- magnesium-doped GaP with a dopant concentration of 10^18.1 cm⁻³, annealed at 500 °C after growth at 1000 °C, an anion share of 0 and a hydrogen partial pressure of 10^−2 bar: r2SCAN log10 of the holes per cm³ 18.01, acceptor level 0.0392 eV, supersaturation -0.315 eV
- ClRbSnTe in Pmn2₁, no. 31: HSE06 calculated least direct gap 1.27 eV, density 4.23 g/cm³
- Rb4P2S6 in C2/m: r2SCAN+U ΔSCF, scaled to measurement estimated energy of Eu²⁺'s lowest 4f-5d absorption 2.78 eV
- strontium tin arsenide SrSnAs₂ in I4/mcm, no. 140: HSE06 calculated least direct gap 1.04 eV
- intermetallic Th₂Ga in I4/mcm, no. 140: PBE density 10.64 g/cm³, energy above competing phases -18 meV/atom, cohesive energy 5.43 eV/atom, states at Fermi level 0.98 per eV per atom
- GaTeCl in Pnnm: r2SCAN+rVV10 volume 28.7 Å³/atom [expt.: volume = 28.80 Å³/atom (diffraction)]
- Cd3Br2 in P-3m1: r2SCAN electronic permittivity by r2SCAN 6.18
- rubidium copper sulfide RbCu₄S₄ in P3̄m1, no. 164, (0001) slab: PBE surface energy 0.35 J/m2